RhCuAl4 (space group P4/mmm, No. 123) | MACE-MPA-0 (machine-learned potential) | V/N: 16.6 A^3/atom
hexagonal dicobalt germanide (space group P6_3/mmc, No. 194), 8 GPa | DFT (r2SCAN) | V/N: 10.8 A^3/atom
Cd2PbP2 (space group P-4m2, No. 115) | DFT (PBE) | softest optical mode frequency at q = 0 (negative if unstable): 43.42 cm⁻¹
Zr2TiMoS8 (space group P2/m, No. 10), uniaxial strain ∥ [100]: +2% | DFT-LDA | computed energy band gap: 0.00 eV
Ru11Rh (space group Amm2) | DFT-LDA | mean density of states in a window of roughly ±0.4 eV centred on EF: 0.834 states/eV per atom
2H-copper(I) aluminate, 10 GPa | DFT (PBEsol) | lattice parameter a: 2.789 Å | cell length c: 11.19 Å | crystallographic density Dx: 5.397 g/cm3 | avg. NN distance rNN: 1.843 Å | shortest bond length from O to its first coordination sphere: 1.832 Å | longest O bond length in the first coordination shell: 1.878 Å; vs expt.: CuAlO2 (P63/mmc) at ambient pressure: a = 2.858, c = 11.293 Å (diffraction); CuAlO2 (rhombohedral, R-3m) at ambient pressure: density 5.104 g/cm³ (X-ray)
TaMo3 (space group P4/mmm, No. 123), same cell size and shape as WMo3 | DFT (r2SCAN) | mean density of states in a window of roughly ±0.2 eV centred on EF: 0.441 states/eV per atom
1T-stannic selenide, uniaxial strain ∥ [1-100]: +2% | rev-vdW-DF2 (remark: without LO-TO splitting) | highest Γ-point phonon frequency: 224 cm⁻¹
BaSnO2S (space group P4/mmm, No. 123) | r2SCAN+D3(BJ) | electronic DOS g(EF): 0.059 states/eV per atom
ordered HgS0.25Se0.25Te0.5 (space group Pmm2, No. 25) | revPBE | mean density of states in a window of roughly ±0.2 eV centred on EF: 0.500 states/eV per atom
carborundum (space group P6_3/mmc, No. 194) | GFN1-xTB (tight binding) | V/N: 9.6 A^3/atom; vs expt.: SiC (24-layer polytype, R3m): volume 10.37 Å³/atom (diffraction)
AgSi4 (space group Fmmm, No. 69) | DFT (PBE) | mean density of states in a window of roughly ±0.4 eV centred on EF: 0.326 states/eV per atom
TaWTe4, sheet, -2% biaxial strain in its plane | PET-OMat-S (machine-learned potential) | E_strained − E_unstrained: 7.867 meV per atom | mean in-plane 2D stress (positive = tensile): -1.810 N/m
cesium hexabromostannate(IV) (space group Fm-3m, No. 225), same cell size and shape as Cs2SnI6 | DFT (PBE) (remark: without LO-TO splitting) | highest Γ-point phonon frequency: 190 cm⁻¹
Ca2Ga2O5 (space group Ima2, No. 46), same cell size and shape as Ca2In2O5 | DFT (PBE) | avg. NN distance rNN: 2.056 Å | average first-shell bond length around the Ga site: 2.056 Å
ordered Mg0.25Zn0.75O (space group P3m1, No. 156), +1.6% biaxial strain in (0001), no Poisson relaxation | DFT (r2SCAN) | hole eff. mass (directional harmonic avg.): 0.748 m₀ | E_strained − E_unstrained: 6.071 meV per atom | mean biaxial stress (tension positive): 5.031 GPa
caesium tetrabromozincate (space group Pnma, No. 62), uniaxial strain ∥ [010]: +0.5% | PET-MAD-S 1.6 (machine-learned potential) | V/N: 38.4 A^3/atom; vs expt.: unstrained Cs2ZnBr4 (Pnma): volume 38.24 Å³/atom (diffraction)
Ca2TiNbO6 (space group P4/mmm, No. 123) | DFT-LDA | mean density of states in a window of roughly ±0.2 eV centred on EF: 0.196 states/eV per atom
ordered KBr0.5I0.5 (space group P4/mmm, No. 123) | BLYP | C13: 4.88 GPa | C33: 25.91 GPa | C44: 4.41 GPa
Nb4VN5 (space group P-6m2, No. 187), (0001) biaxial strain, ε = -2% | DFT (PBE) | mean density of states in a window of roughly ±0.2 eV centred on EF: 0.120 states/eV per atom
NbBi (space group I4_1md, No. 109) | DFT (PBE) | V/N: 23.3 A^3/atom
rutile SnO2 (space group P42/mnm), +3% uniaxial strain along [001], other dimensions held | DFT (PBEsol) | E_strained − E_unstrained: 12.89 meV per atom | uniaxial stress (tension positive): 10.94 GPa
Sn3As4 (space group Fd-3m, No. 227) | PET-MAD-S 1.6 (machine-learned potential) | V/N: 27.0 A^3/atom
In4GaAsSb4 (space group Cm) | rSCAN (remark: doubtful: it includes the strain energy of another functional's geometry) | enthalpy of formation: -0.26 eV per atom
MoSn2 (space group P6_222, No. 180), (0001) biaxial strain, ε = +0.8% | hybrid DFT (HSE06) (remark: doubtful: the step to a band edge, which was taken from another method's bands, may not hold here) | computed Eg (direct): 0.790 eV
CsAgF3 (space group I4/mcm) | vdW-DF-cx | V/N: 17.4 A^3/atom; vs expt.: volume 17.94 Å³/atom (diffraction)
CuPF4 (space group R-3m, No. 166) | DFT-LDA | computed energy band gap: 0.84 eV
ordered NaTa0.5Nb0.5O3 (space group R3, No. 146), (0001) biaxial strain, ε = +2% | HSE06@PBE | computed energy band gap: 4.35 eV
Na2CoRuO4 (space group C2/m, No. 12), (100) biaxial strain, ε = +2.4% | PET-OMat-S (machine-learned potential) | V/N: 11.4 A^3/atom
YLuSi2O7 (space group C2/m) | MACE-MPA-0 (machine-learned potential) | polycrystalline shear modulus in the Voigt-Reuss-Hill approximation: 63.52 GPa | Young's modulus (Voigt–Reuss–Hill average): 165.8 GPa | highest Γ-point phonon frequency of the simulation cell: 1050 cm⁻¹ | relative energy vs. C2 ordering: 0.894 meV per atom | Poisson's ratio (Voigt–Reuss–Hill average): 0.305 | longitudinal acoustic velocity (polycrystalline average): 6.741 km s⁻¹
CoPt3Si8 (space group Cmmm) | DFT (PBEsol) (remark: doubtful: it includes the strain energy of another functional's geometry) | enthalpy of formation: -0.51 eV per atom
ZnCo2Ge (space group Fm-3m, No. 225) | DFT (PBEsol) | crystallographic density Dx: 9.374 g/cm3 | avg. NN distance rNN: 2.451 Å | lattice parameter a: 5.660 Å | mean bond length between the Zn site and its 8 nearest neighbours: 2.451 Å; vs expt.: a = 5.74 Å (MnCu2Al type)